DFT results

AsTe (space group Fm-3m), -0.5% biaxial strain in the (111) plane; PBEsol; lattice parameter a: 5.833 Å; calculated density: 6.779 g cm⁻³; mean nearest-neighbour distance: 2.916 Å; shortest bond length from As to its first coordination sphere: 2.916 Å; maximum distance from As to its first-shell neighbors: 2.916 Å; strain along the (111) plane normal: 0.811 %
Zr4Co7Ge6 (space group Im-3m), +1.2% biaxial strain in the (111) plane; PBE; lattice parameter a: 7.927 Å; calculated density: 8.090 g cm⁻³; mean nearest-neighbour distance: 2.523 Å; shortest bond length from Co to its first coordination sphere: 2.431 Å; maximum distance from Co to its first-shell neighbors: 2.532 Å; strain along the (111) plane normal: -0.665 %
tetragonal ordered Cd0.2Zn0.8Te (space group I-4m2), at p = 6 GPa; PBEsol; lattice parameter a: 4.201 Å; lattice constant c: 29.93 Å; calculated density: 6.364 g cm⁻³; mean nearest-neighbour distance: 2.564 Å; shortest bond length from Te to its first coordination sphere: 2.545 Å; maximum distance from Te to its first-shell neighbors: 2.702 Å
monoclinic RuO4 (ruthenium tetroxide) (space group C2/c); r²SCAN+D3(BJ); lattice parameter a: 9.143 Å; b lattice parameter: 4.307 Å; lattice constant c: 8.271 Å; calculated density: 3.767 g cm⁻³; mean nearest-neighbour distance: 1.688 Å; lattice angle β of the conventional cell: 116.7 deg; vs expt.: density = 3.29 g/cm³ (monoclinic, 298 K)
tetragonal Eu4Sm5Ga4 (space group I4/m); PBE+U; lattice parameter a: 12.19 Å; lattice constant c: 5.281 Å
orthorhombic MnCoPd2 (space group Pmmm), (100)-plane biaxial strain: +2.4%; PBE; lattice parameter a: 2.727 Å; b lattice parameter: 3.811 Å; lattice constant c: 5.597 Å; calculated density: 9.328 g cm⁻³; mean nearest-neighbour distance: 2.714 Å; shortest bond length from Mn to its first coordination sphere: 2.727 Å
rhombohedral AgBiO2 (space group R-3m), (0001)-plane biaxial strain: +0.5%; PBE; lattice parameter a: 3.716 Å; lattice constant c: 19.13 Å; calculated density: 7.595 g cm⁻³; mean nearest-neighbour distance: 2.158 Å; shortest bond length from Bi to its first coordination sphere: 2.419 Å; maximum distance from Bi to its first-shell neighbors: 2.419 Å
matlockite-type SrFCl (space group P4/nmm), (001)-plane biaxial strain: -1.2%; PBEsol; lattice parameter a: 4.043 Å; lattice constant c: 7.008 Å; calculated density: 4.120 g cm⁻³; mean nearest-neighbour distance: 2.666 Å; shortest bond length from F to its first coordination sphere: 2.469 Å; maximum distance from F to its first-shell neighbors: 2.469 Å; vs expt.: unstrained SrFCl (PbFCl type, P4/nmm): a = 4.126 Å
orthorhombic Ag3CuAl8 (space group C222), (001)-plane biaxial strain: +1.6%; r2SCAN; lattice parameter a: 5.215 Å; b lattice parameter: 8.808 Å; lattice constant c: 8.815 Å; calculated density: 4.946 g cm⁻³; mean nearest-neighbour distance: 2.624 Å; shortest bond length from Ag to its first coordination sphere: 2.608 Å
orthorhombic LuCoSn (space group Pnma); PBE; lattice parameter a: 6.799 Å; b lattice parameter: 4.379 Å; lattice constant c: 7.730 Å
monoclinic Ag3CuIn2Sn2 (space group Pm); PBE; lattice parameter a: 5.766 Å; b lattice parameter: 4.405 Å; lattice constant c: 6.750 Å; calculated density: 8.274 g cm⁻³; mean nearest-neighbour distance: 2.811 Å; lattice angle β of the conventional cell: 91.31 deg
orthorhombic Si2CGe (space group Pmn21), (001)-plane biaxial strain: +0.75%; PBEsol; lattice parameter a: 3.403 Å; b lattice parameter: 7.231 Å; lattice constant c: 4.845 Å; calculated density: 3.922 g cm⁻³; mean nearest-neighbour distance: 2.023 Å; shortest bond length from C to its first coordination sphere: 1.917 Å
rhombohedral Hf3Ge3N8 (space group R3); PBE; lattice parameter a: 10.14 Å; lattice constant c: 6.451 Å; calculated density: 7.505 g cm⁻³; mean nearest-neighbour distance: 1.911 Å
monoclinic ordered Hf0.8Zr0.2O2 (space group C2/m), at p = 10 GPa; PBEsol; lattice parameter a: 11.66 Å; b lattice parameter: 3.516 Å; lattice constant c: 8.612 Å; calculated density: 10.43 g cm⁻³; mean nearest-neighbour distance: 2.146 Å; shortest bond length from Hf to its first coordination sphere: 2.141 Å
tetragonal Nb4N3, (001)-plane biaxial strain: +3%; PBEsol; lattice parameter a: 4.483 Å; lattice constant c: 8.460 Å; calculated density: 8.081 g cm⁻³; mean nearest-neighbour distance: 2.130 Å; shortest bond length from Nb to its first coordination sphere: 2.115 Å; maximum distance from Nb to its first-shell neighbors: 2.242 Å; vs expt.: unstrained Nb4N3 (tetragonal ordered, I4/mmm): a = 4.382, c = 8.632 Å; unstrained NbN0.75 (alloy, tetragonal, I4/mmm): density = 8.32 g/cm³ (300 K, 42.9 at.% N)
tetragonal Y2AgGa (space group P4/mmm), at p = 1.5 GPa; PBEsol; lattice parameter a: 3.466 Å; lattice constant c: 7.328 Å; calculated density: 6.704 g cm⁻³; mean nearest-neighbour distance: 3.051 Å; shortest bond length from Ag to its first coordination sphere: 3.078 Å; maximum distance from Ag to its first-shell neighbors: 3.078 Å
monoclinic ordered Mg0.5Zn0.5O (space group Cm), (001)-plane biaxial strain: -1%; PBEsol; lattice parameter a: 16.70 Å; b lattice parameter: 3.235 Å; lattice constant c: 5.220 Å; calculated density: 4.299 g cm⁻³; mean nearest-neighbour distance: 1.962 Å; shortest bond length from O to its first coordination sphere: 1.953 Å
hexagonal Ti3Ir3GeSi2 (space group P-6), (0001)-plane biaxial strain: +1%; PBEsol; lattice parameter a: 6.392 Å; lattice constant c: 3.725 Å; calculated density: 10.70 g cm⁻³; mean nearest-neighbour distance: 2.500 Å; shortest bond length from Si to its first coordination sphere: 2.413 Å; maximum distance from Si to its first-shell neighbors: 2.681 Å
Tm2Co7In16 (space group Cmmm); PBE; lattice parameter a: 11.99 Å; b lattice parameter: 19.69 Å; lattice constant c: 4.286 Å
rhombohedral PdAu (space group R-3m), (10-10)-plane biaxial strain: -1.5%; PBEsol; lattice parameter a: 2.847 Å; lattice constant c: 13.52 Å; calculated density: 16.21 g cm⁻³; mean nearest-neighbour distance: 2.775 Å; shortest bond length from Au to its first coordination sphere: 2.775 Å; maximum distance from Au to its first-shell neighbors: 2.847 Å
Sr2HfTiO6 (space group P4/mmm), at 8 GPa; PBEsol; lattice parameter a: 5.578 Å; lattice constant c: 3.978 Å; calculated density: 6.676 g cm⁻³; mean nearest-neighbour distance: 2.111 Å; shortest bond length from Sr to its first coordination sphere: 2.789 Å; maximum distance from Sr to its first-shell neighbors: 2.801 Å
cubic Cd2Ta2O7 (cadmium pyrotantalate) (space group Fd-3m); PBEsol; lattice parameter a: 10.39 Å; calculated density: 8.266 g cm⁻³; mean nearest-neighbour distance: 2.046 Å; shortest bond length from O to its first coordination sphere: 1.969 Å; maximum distance from O to its first-shell neighbors: 2.250 Å; vs expt.: a = 10.376 Å (cubic, romeite type)
TiCoCu2 (space group Pmmm), +1.5% uniaxial strain along [100]; PBE; lattice parameter a: 2.631 Å; b lattice parameter: 3.905 Å; lattice constant c: 4.896 Å; calculated density: 7.720 g cm⁻³; mean nearest-neighbour distance: 2.402 Å; shortest bond length from Co to its first coordination sphere: 2.448 Å
marcasite-type RuAs2 (space group Pnnm); PBEsol; lattice parameter a: 5.432 Å; b lattice parameter: 6.171 Å; lattice constant c: 2.966 Å; calculated density: 8.380 g cm⁻³; mean nearest-neighbour distance: 2.434 Å; shortest bond length from As to its first coordination sphere: 2.434 Å; vs expt.: a = 5.428, b = 6.183, c = 2.969 Å (diffraction, on the paper's own axes), density = 8.25 g/cm³ (anduoite (marcasite type))
tetragonal YCr9Si4 (space group I4/mcm); PBE; lattice parameter a: 7.981 Å; lattice constant c: 11.78 Å
WMo3S3Te5 (space group Pm), -1.6% biaxial strain in the (001) plane; rev-vdW-DF2; lattice parameter a: 5.736 Å; b lattice parameter: 3.339 Å; lattice constant c: 14.07 Å; calculated density: 7.436 g cm⁻³; mean nearest-neighbour distance: 2.533 Å; shortest bond length from Mo to its first coordination sphere: 2.405 Å
Mo2S3 (space group P21/m), +1.2% biaxial strain in the (100) plane; PBE; lattice parameter a: 6.117 Å; b lattice parameter: 3.245 Å; lattice constant c: 8.774 Å; calculated density: 5.644 g cm⁻³; mean nearest-neighbour distance: 2.392 Å; shortest bond length from Mo to its first coordination sphere: 2.333 Å; vs expt.: unstrained Mo2S3 (monoclinic, P21/m): density = 5.91 g/cm³
trigonal ordered HgS0.5Se0.5 (space group P3m1), uniaxial strain ∥ [0001]: +1%; PBEsol; lattice parameter a: 4.238 Å; lattice constant c: 7.032 Å; calculated density: 7.775 g cm⁻³; mean nearest-neighbour distance: 2.581 Å; shortest bond length from Se to its first coordination sphere: 2.643 Å; maximum distance from Se to its first-shell neighbors: 2.674 Å
ordered InTe0.25Se0.625S0.125, atomically thin sheet, uniaxial strain of +3% in the sheet plane, transverse to the shortest primitive vector; PBEsol; lattice parameter a: 4.027 Å; b lattice parameter: 14.42 Å; mean nearest-neighbour distance: 2.657 Å; thickness t measured between outermost atomic centres: 5.613 Å; shortest bond length from S to its first coordination sphere: 2.546 Å; maximum distance from S to its first-shell neighbors: 2.555 Å
trigonal WVS3Se (space group P3m1), (0001)-plane biaxial strain: -0.8%; PBE+D3(BJ); lattice parameter a: 3.152 Å; lattice constant c: 12.14 Å; calculated density: 6.519 g cm⁻³; mean nearest-neighbour distance: 2.388 Å; shortest bond length from W to its first coordination sphere: 2.406 Å; maximum distance from W to its first-shell neighbors: 2.408 Å
tetragonal LiAuSb (space group P4/nmm); r2SCAN; lattice parameter a: 4.668 Å; lattice constant c: 6.162 Å; calculated density: 8.054 g cm⁻³; mean nearest-neighbour distance: 2.789 Å; shortest bond length from Li to its first coordination sphere: 2.821 Å; maximum distance from Li to its first-shell neighbors: 3.301 Å
orthorhombic TiWO5 (space group Amm2); PBEsol; lattice parameter a: 3.760 Å; b lattice parameter: 3.801 Å; lattice constant c: 12.67 Å; calculated density: 5.715 g cm⁻³; mean nearest-neighbour distance: 1.884 Å; shortest bond length from W to its first coordination sphere: 1.815 Å